Calculated properties

## I7 Ta3 Te1 (P6₃mc), atomically thin sheet, 2-layer
rVV10 results
remark: doubtful
EA: 5.2 eV

## La2Se3 (P21/m), (001) surface, 8.4 Å film
HISS results
EA: 2.6 eV

## Ge2 S1 Te1(1 1 0) surface (P2₁/m), film thickness 6.6 Å
HSEsol+SOC results
EA: 3.8 eV

## Cu1 O2 Rb1(1 0 0) surface (C2/c), film thickness 15.9 Å
r2SCAN meta-GGA results
EA: 4.4 eV

## As1 Cl1 Se1 (P6₃mc), atomically thin sheet, 2-layer
r²SCAN+D3(BJ) results
remark: doubtful
EA: 6.4 eV

## F6 Sr1 Zn2(0 1 0) surface (C2/m), film thickness 8.0 Å
r²SCAN+SOC results
EA: 2.5 eV

## Al1 In1 Sb2(1 0 0) surface (P4̄m2), film thickness 15.7 Å
HSE06 hybrid DFT results
EA: 3.9 eV

## Al2 As1 P1(112̄0) surface (R3̄m), film thickness 3.6 Å
DFT-LDA results
EA: 4.6 eV

## YAlO₃ (yttrium orthoaluminate), (010)-oriented film, thickness t ≈ 11 Å (ordered-cell indices), S substitution at the outermost O sites
DFT (PBEsol) results
EA: 4.4 eV

## tetragonal silver gallium sulfide(1 1 0) surface, film thickness 16.0 Å
HSE06@PBE results
EA: 4.1 eV

## Pd1 Rb2 S1 Se1(1 0 0) surface (Cmc2₁), film thickness 3.7 Å
r2SCAN meta-GGA results
EA: 2.2 eV

## GeS (germanium monosulfide) (R3m), (112̄0)-oriented surface, film thickness 11.3 Å
DFT (PBEsol) results
EA: 4.1 eV
observed: GeS (Pnma): electron affinity = 4.11 eV (photoemission ionisation energy minus band gap)

## Ga2 Hg1 Po4(1 0 1) surface (I4̄2m), film thickness 11.0 Å
HISS+SOC results
EA: 3.9 eV

## In2AlAs2Sb (Cm), (010) surface, 10.8 Å film
TPSS results
EA: 4.0 eV

## CuCd2InSe4 (Cm), (010) surface, 8.4 Å film
DFT (PBEsol) results
EA: 4.3 eV

## S1 Sc1 Se1(1 0 0) surface (P1̄), film thickness 11.2 Å
AM05 results
EA: 3.6 eV

## Ba4 O1 P2(1 1 0) surface (Cmce), film thickness 16.2 Å
HLE16 results
EA: 1.4 eV

## Ag1 Cu1 In2 Te4(1 0 0) surface (I4̄2m), film thickness 15.8 Å
N12-SX results
EA: 4.6 eV

## ZnTa₂O₆ (zinc tantalate) (Imm2), (1 0 0)-oriented surface, film thickness 11.3 Å
r²SCAN+rVV10 results
EA: 3.1 eV

## Cl4 Cu2 K1 Tl1(0 1 0) surface (I222), film thickness 11.0 Å
DFT (PBEsol) results
EA: 3.1 eV

## ZnSe (zinc selenide) (Pmmn), (0 1 0)-oriented surface, film thickness 18.4 Å
HSE06 hybrid DFT results
EA: 3.7 eV
observed: ZnSe (F-43m): electron affinity = 3.9 eV

## SrB2C2 (I4/mcm), (100) surface, 10.8 Å film
HSE06 hybrid DFT results
EA: 3.0 eV

## Cd2 Hg2 Te5 Zn1(1 0 0) surface (I4̄m2), film thickness 6.8 Å
r²SCAN+D3(BJ)-ATM results
EA: 3.9 eV

## TiO₂ (titanium dioxide), (001)-oriented film, ~7 Å thick, outermost Ti replaced by V
DFT (PBEsol) results
EA: 4.8 eV